DFT results

## hexagonal GdErH2I4 (space group #187)
HSE06 results
remark: 4f levels left out
computed least direct gap: 3.82 eV

## cubic Tl4PaU3S12 (space group #229)
r2SCAN+rVV10 results
computed band gap with spin-orbit coupling: 0.82 eV

## hexagonal Ba3V2Se3S4 (space group #173)
HSE06 results
computed band gap: 1.67 eV

## rhombohedral Y2BiP (space group #166)
r2SCAN+rVV10 results
volume: 26.6 Å³/atom

## tetragonal lead monotelluride (PbTe) (space group #139)
r2SCAN+rVV10 results
volume: 36.4 Å³/atom
measured: PbTe (Fm-3m): volume = 33.60 Å³/atom (diffraction)

## K3SrNp2O9 (space group P3m1)
r2SCAN+U results
net spin moment (with spin-orbit coupling): 0.94 μB per formula unit

## orthorhombic plutonium diantimonide (PuSb2) (space group #64)
r2SCAN+rVV10 results
states at Fermi level with spin-orbit coupling: 0.52 per eV per atom

## monoclinic FeSiP6 (space group #12)
HSE06 results
computed band gap: 0.20 eV

## cubic RbSm3F10 (space group #225)
r²SCAN results
field gradient Vzz (Rb): 0.00 ×10²¹ V/m²

## orthorhombic SnVO4 (space group #65), Mössbauer signal from 119Sn nuclei
r²SCAN results
isomer shift against CaSnO3 or SnO2 (Sn): 0.13 mm/s
quadrupole splitting (Sn): -0.50 mm/s
field gradient Vzz (Sn): 5.61 ×10²¹ V/m²
field gradient's asymmetry (Sn): 0.65

## tetragonal Zn2GaTe4 (space group #121)
r2SCAN+rVV10 results
absorption of a small sphere in water (400 to 700 nm): 5.1 μm²/μm³
absorption of a small sphere in water (700 to 1350 nm): 16 μm²/μm³

## triclinic Na2UW2O10 (space group #2)
r2SCAN shifted to the HSE06 gap results
refractive index at long wavelengths: 1.98
electronic permittivity: 3.93
refractive index at 589 nm: 2.03
birefringence at long wavelengths: 0.094
birefringence at 589 nm: 0.102
Abbe number: 29